Task: estimate the optPBE-vdW result for Hf2VSe4Te2 (P3m1, No. 156) (on the lattice of Mo2VSe4Te2).
Answer: magnetic moment 0.11 μB/atom

Task: estimate the HSE06+D3 result for SnH7N3O3 (P2_1/c, No. 14).
Answer: calculated band gap 5.32 eV

Q: What does DD-RSH-CAM give for Cu3NbSe3Te (R3m, No. 160)?
A: The calculated smallest direct gap is 2.939 eV and the median energy of the optical transitions is 5.513 eV.

Q: What does HLE16 give for delafossite AgAlO2 (R-3m) (-0.75% uniaxial strain along [11-20]) (remark: doubtful)?
A: The hole mass (harmonic mean over directions) is 1.827 m_e.

Q: What does GFN1-xTB (tight binding) give for Pb7Se3Te4 (R-3m, No. 166) (+1.6% uniaxial strain along [0001])?
A: The energy relative to the unstrained cell is 1.047 meV/atom and the uniaxial stress, positive in tension is 0.783 GPa.

Q: What does PBEsol give for Rb2Na2Pb4SbAs3 (Cm, No. 8) (-1% biaxial strain in the (001) plane) (remark: doubtful: the gap is so narrow that the bands may be inverted)?
A: The electron effective mass is 0.23 m_e.

Task: estimate the HSE06 result for the magnesium gold fluoride MgAu2F8 (I422, No. 97).
Answer: density 6.299 g/cm³, lattice constant a 5.484 Å and lattice constant c 9.999 Å

Task: estimate the HSE06 result for Mg2Ge5ZnO8 (P4mm).
Answer: calculated smallest direct gap 1.932 eV and median energy of the optical transitions 6.842 eV

Q: What does r2SCAN+rVV10 give for an ultrathin sheet of CdGe5O6 (remark: doubtful)?
A: The electron affinity is 3.53 eV.

Task: estimate the PET-OMat-S (machine-learned potential) result for the manganese cobalt germanide Mn5Co6Ge (Immm, No. 71) (+2% uniaxial strain along [001], other dimensions held).
Answer: energy relative to the unstrained cell 4.868 meV/atom and uniaxial stress, positive in tension 6.614 GPa

Task: estimate the PBEsol result for Na5HF4 (C2/m, No. 12) (+0.5% biaxial strain in the (010) plane).
Answer: calculated band gap 4.09 eV

Task: estimate the r2SCAN result for BaAs (P-6m2).
Answer: electron effective mass 0.20 m_e

Task: estimate the PET-OMat-S (machine-learned potential) result for the plutonium indium germanide Pu2InGe (P4/mmm, No. 123) (remark: not the ground state).
Answer: bulk modulus 52 GPa

Task: estimate the SevenNet-l3i5 (machine-learned potential) result for MgGeZn4O6 (P3, No. 143).
Answer: elastic constant C44 28.39 GPa, Poisson's ratio (Hill average) 0.357, longitudinal speed of sound in a polycrystal 5.268 km/s, transverse speed of sound in a polycrystal 2.482 km/s and elastic Debye temperature 351.9 K

Q: What does TM give for Co3In2 (P-3m1)?
A: The density of states within about 0.2 eV of the Fermi level is 1.091 states/eV per atom, the spin polarisation near the Fermi level is -55.35 % and the largest spin moment on one atom is 1.938 μB.

Task: estimate the HSE06 result for Se (Pm-3m) (at 1.5 GPa).
Answer: volume 21.2 Å³/atom
In the lab, Se (P21/c) at ambient pressure shows a volume of 30.13 Å³/atom (diffraction).

Task: estimate the SOGGA11 result for Sr2RuPdZn intermetallic (Imm2, No. 44).
Answer: volume 25.2 Å³/atom

Q: What does r2SCAN+SOC give for VRh8 (I4/mmm)?
A: The density of states within about 0.2 eV of the Fermi level is 1.026 states/eV per atom.

Q: What does r2SCAN give for Cd5Hg2S6Se (R3m)?
A: The hole mass (harmonic mean over directions) is 0.249 m_e.

Q: What does HSE06+D3 give for As2S2Se (R-3m, No. 166) (+1.5% biaxial strain in the (0001) plane)?
A: The electron effective mass is 0.18 m_e.

Task: estimate the r2SCAN result for SiGe5N8 (Pm, No. 6) (+5.4% shear strain between [001] and [010]).
Answer: electron effective mass 0.29 m_e

Task: estimate the SCAN result for Sn5Ge3O8 (P4mm, No. 99) (P4mm order with 17% unlike pairs) (remark: doubtful: it includes the strain energy of another functional's geometry).
Answer: energy relative to the P4mm order with 50% unlike pairs 1.765 meV/atom

Task: estimate the r2SCAN result for BaCuPS4 (I-4) (remark: doubtful).
Answer: hole mass (harmonic mean over directions) 3.368 m_e

Task: estimate the PET-OMat-S (machine-learned potential) result for PtFe4Ni3 intermetallic (C2, No. 5).
Answer: lowest optical phonon at the zone centre (negative if imaginary) 99.21 cm⁻¹

Task: estimate the HSE06 result for zircon-type YbAsO4 (-1.5% uniaxial strain along [001]).
Answer: electron effective mass 0.42 m_e

Task: estimate the HSE12+SOC result for Ni2AuCuIn8 intermetallic (P422, No. 89).
Answer: volume 19.7 Å³/atom

Q: What does MS-B86bl give for Cu3Pb intermetallic (Pmmn, No. 59)?
A: The density of states within about 0.2 eV of the Fermi level is 0.294 states/eV per atom.

Task: estimate the MS1 result for P (Pa-3, No. 205) (at 4.5 GPa) (remark: doubtful).
Answer: density of states within about 0.4 eV of the Fermi level 0.311 states/eV per atom

Q: What does SG4 give for AgGaSTe (P3m1, No. 156) (remark: doubtful: it includes the strain energy of another functional's geometry)?
A: The formation energy is 0.06 eV/atom.

Q: What does SevenNet-0 (machine-learned potential) give for YPtPO (P4/nmm, No. 129) (remark: doubtful: it relaxed to a cell whose proportions differ from the given one's by over 8%; without LO-TO splitting)?
A: The highest zone-center phonon is 430 cm-1.

Task: estimate the PBEsol result for Mg3Al intermetallic (I4/mmm, No. 139).
Answer: calculated band gap 0.00 eV

Q: What does r2SCAN+rVV10 give for the hafnium zirconium selenide HfZrSe10 (Amm2, No. 38) (-3.6% biaxial strain in the (001) plane)?
A: The volume is 24.6 Å³/atom.